Calculated properties

When Sb2S2Se (alloy, Pnma) is measured, the band gap is 1.42 eV (film, optical transmission). According to GW (G0W0@r2SCAN), Sb₂S₂Se (R3m, #160) has a computed minimum direct band gap of 0.512 eV.